Calculated properties

Calculations on monoclinic DyAg(C2O4)(SO4)·H2O (C2/m, No. 12) with r²SCAN+rVV10 yield a volume per atom of 11.7 A^3/atom. With r²SCAN+rVV10, we obtain for monoclinic C5H6ClN3 (P2_1/c, No. 14) a volume per atom of 9.6 A^3/atom. Measurements on C5H6ClN3 (P21/c) find a volume of 10.27 Å³/atom (293 K, diffraction). With r2SCAN meta-GGA, we obtain for orthorhombic Y-Au-Zn compound YAuZn (Pnma, No. 62) a volume per atom of 20.3 A^3/atom. Calculations on cubic Ra2PuSnO6 (radium plutonium tin oxide) (Fm-3m, No. 225) with r²SCAN+U yield a volume per atom of 16.1 A^3/atom. With r²SCAN+U+rVV10, we obtain for orthorhombic Rb2AgCuBr5 (rubidium silver copper bromide) (Cmc2_1, No. 36) a volume per atom of 30.7 A^3/atom. Calculations on W2MoSi6 (C222) with r2SCAN meta-GGA yield a volume per atom of 13.3 A^3/atom. With r2SCAN meta-GGA, we obtain for triclinic Ti3O5(SeO3) (P1, No. 1) a volume per atom of 13.0 A^3/atom. Calculations on BaPdP2 (Amm2) with r²SCAN+rVV10 yield a volume per atom of 24.5 A^3/atom. Calculations on cubic KCaHfSbO6 (F-43m, No. 216) with r2SCAN meta-GGA yield a volume per atom of 13.0 A^3/atom. Calculations on CrB-type NdPt with r2SCAN meta-GGA yield a volume per atom of 24.1 A^3/atom. In experiments on it, the volume is 23.51 Å³/atom (diffraction). With r2SCAN meta-GGA, we obtain for cubic Ra2PmPtO6 (radium promethium platinum oxide) (Fm-3m, No. 225) a volume per atom of 15.7 A^3/atom. Calculations on skutterudite CaFe4P12 with r2SCAN meta-GGA yield a volume per atom of 13.9 A^3/atom.